Simulation summary

## hexagonal MnSe (P6₃/mmc), moments aligned in the same direction
GGA-PBEsol results
density of states within about 0.4 eV of the Fermi level: 0.817 states/eV per atom
spin polarisation near the Fermi level: -12.09 %
largest spin moment on one atom: 3.531 μB

## Nb3Ru5Ni4 (Pmmm), -1% biaxial strain in the (100) plane
AM05 results
density of states within about 0.4 eV of the Fermi level: 0.856 states/eV per atom

## monoclinic CoPtSe₄ (C2/m)
r2SCAN+rVV10 results
density of states within about 0.4 eV of the Fermi level: 0.353 states/eV per atom
energy relative to the P2/m order: -0.428 meV/atom

## orthorhombic La₂Ag₃Al (Fmmm), [001]–[010] shear strain: +6.75%
GGA-PBEsol results
density of states within about 0.4 eV of the Fermi level: 0.730 states/eV per atom
energy relative to the unstrained cell: 10.96 meV/atom
shear stress: 2.258 GPa

## orthorhombic Fe₃Ir₂PdNi₆ (Pmm2), biaxial ε_∥ = -1.2%, (001) plane
GGA-PBEsol results
density of states within about 0.4 eV of the Fermi level: 1.032 states/eV per atom
spin polarisation near the Fermi level: -27.40 %
largest spin moment on one atom: 2.953 μB
energy relative to the unstrained cell: 3.406 meV/atom
mean in-plane stress, positive in tension: -3.978 GPa

## orthorhombic LaMnGe (Pmmn), 90° magnetic spiral
LDA results
density of states within about 0.4 eV of the Fermi level: 1.085 states/eV per atom
largest spin moment on one atom: 2.294 μB
experimental value: LaMnGe (P4/nmm): ordered moment 2.41 μB (for Mn, 280 K, neutron powder diffraction)

## orthorhombic Pt₂Ag₅Au₅ (Pmmm), -2% axial strain in the [010] direction
r²SCAN results
density of states within about 0.4 eV of the Fermi level: 0.346 states/eV per atom
uniaxial stress, positive in tension: -1.319 GPa

## rhombohedral V₂Ta₃Nb₂C₇ (R3m), +1.6% axial strain in the [0001] direction
GGA-PBEsol results
density of states within about 0.4 eV of the Fermi level: 0.403 states/eV per atom
energy relative to the unstrained cell: 3.627 meV/atom
uniaxial stress, positive in tension: 6.947 GPa